According to DFT-r2SCAN, Mg₈RhGe₂ [C2/m] has a cell volume per atom of 19.4 Å³/atom.
According to DFT-r2SCAN, Y₃Co₂Ni₇ [R3̄m] has a cell volume per atom of 14.3 Å³/atom.
According to r²SCAN+U, Pb₃V₄O₃F₁₉ [Cc] has a cell volume per atom of 13.9 Å³/atom.
At the DFT-r2SCAN level, W2MoMn5B2 [P4/mbm] shows a cell volume per atom of 11.5 Å³/atom.
At the r²SCAN+U level, BaZnNiF₇ [P2₁/c] shows a cell volume per atom of 12.7 Å³/atom.
At the DFT-r2SCAN level, AgNiTiS₃ [P2₁/m] shows a cell volume per atom of 18.0 Å³/atom.
At the DFT-r2SCAN level, Ba₂ReO₅(OH) [Cm] shows a cell volume per atom of 14.6 Å³/atom.
At the DFT-r2SCAN level, La₂NiIrGe₄ [Amm2] shows a cell volume per atom of 20.1 Å³/atom.
At the r²SCAN+rVV10 level, C24H22Na2O12P4 [P-1] shows a cell volume per atom of 9.7 Å³/atom.
At the DFT-r2SCAN level, HfCu₇Al₅ [Imm2] shows a cell volume per atom of 13.5 Å³/atom.
According to r²SCAN+rVV10, La3CuSe6 [P21/m] has a cell volume per atom of 25.8 Å³/atom.
According to r²SCAN+U, ZnCoP₂O₇ [P1̄] has a cell volume per atom of 10.8 Å³/atom. When ZnCoP2O7 (P21/c) is measured, the volume is 10.92 Å³/atom (294 K, diffraction).
At the r²SCAN+rVV10 level, In₂AmTe₄ [Cccm] shows a cell volume per atom of 34.2 Å³/atom.
At the DFT-r2SCAN level, VMnRh₆ [P4/mmm] shows a cell volume per atom of 13.6 Å³/atom.
According to DFT-r2SCAN, LaPt2Zn2 [I4/mmm] has a cell volume per atom of 19.4 Å³/atom.
At the r²SCAN+rVV10 level, Y₆CuBr₁₀ [P1̄] shows a cell volume per atom of 29.9 Å³/atom.